Calculated properties

| formula | symmetry | case | theory | remark | calculated bandgap [eV] | experiment |
|---|---|---|---|---|---|---|
| (010) monoclinic Zn2MgO3 surface | Cc | 9.6 Å thin film | r²SCAN | - | 2.2 | Zn2MgO3 (alloy, P63mc): band gap = 3.99 eV (film, optical transmission) |
| tetragonal AlPtPd2 | P4/mmm | - | MS1 | - | 0.0 | - |
| Ce2Br5 | P21/m | - | MS1 | doubtful: the run may have ended in a false, metastable or unconverged electronic or spin state | 0.0 | - |
| (0001) trigonal SnTe2 surface | P-3m1 | 5.7 Å thin film | HISS | doubtful | 0.5 | - |
| (100) monoclinic RbCsSb2S4 surface | C2 | 15.8 Å thin film | HSE06 | - | 2.7 | - |
| monoclinic ordered GaSb0.5As0.5 | Cm | - | HSE06 | - | 0.5 | GaSb0.5As0.5 (alloy, F-43m): band gap = 0.81 eV |
| (100) tetragonal WSc surface | P4/nmm | 11.2 Å thin film | HISS | - | 0.0 | - |
| 1T-VSe2 | P-3m1 | - | HSE06+D3(BJ) | - | 0.0 | - |